{"formula": "δ-CsI3Pb", "sg": "Pnma", "xc": "revPBE", "formation energy [eV per atom]": -1.05, "observed": "formation enthalpy -1.117 eV/atom (solution calorimetry in DMSO)"}
{"formula": "Ge3Zr5", "sg": "P63/mcm", "xc": "HSE06+D3", "formation energy [eV per atom]": -1.00}
{"formula": "B2 AuY", "sg": "Pm-3m", "xc": "BLYP", "formation energy [eV per atom]": -0.99}
{"formula": "paraelectric ISSb", "xc": "OFR2", "formation energy [eV per atom]": -0.34, "observed": "ISSb (phase not stated): formation enthalpy -25.4 kcal/mol (vapour pressure measurement)"}
{"formula": "alpha-O8W2Zr", "xc": "vdW-DF2", "formation energy [eV per atom]": -2.85}
{"formula": "titanite-type CaO5Si2", "sg": "C2/c", "xc": "SCAN", "formation energy [eV per atom]": -3.14, "observed": "CaO5Si2 (P-1): formation enthalpy -2483 kJ/mol (by high-temperature oxide melt calorimetry)"}
{"formula": "monoclinic Li2O3Zr", "xc": "HSEsol", "formation energy [eV per atom]": -2.90, "observed": "formation enthalpy -3.0405 eV/atom (298.15 K)"}
{"formula": "Ba3ClO10P3", "sg": "Pca21", "xc": "r²SCAN+D4", "formation energy [eV per atom]": -2.98}
{"formula": "monoclinic Al2O4Sr", "xc": "r²SCAN", "formation energy [eV per atom]": -3.34, "observed": "formation enthalpy -2325 kJ/mol, or -3.442 eV/atom (298 K, Barin's thermochemical tables)"}
{"formula": "orthorhombic BCr", "case": "structure from r2SCAN relaxation", "xc": "RPA", "formation energy [eV per atom]": -0.48, "observed": "formation enthalpy -75.4 kJ/mol (orthorhombic)"}
{"formula": "half-Heusler PtSbY", "xc": "LAK", "formation energy [eV per atom]": -1.30}
{"formula": "UB2", "sg": "P6/mmm", "xc": "r²SCAN+D3", "formation energy [eV per atom]": -0.60, "observed": "formation enthalpy -39.3 kcal/mol (298 K)"}